Computed values

- WSTe (space group R3m), 2D form, thickness of 2 layers: PBE+D3(BJ) (remark: doubtful) ionization energy 5.70 eV
- WS2 (space group P63/mmc), sheet, 4 layers: DFT-LDA ionization energy 5.30 eV; vs experiment: WS2 (R3m): ionisation energy = 5.74 eV (film, 1 layer)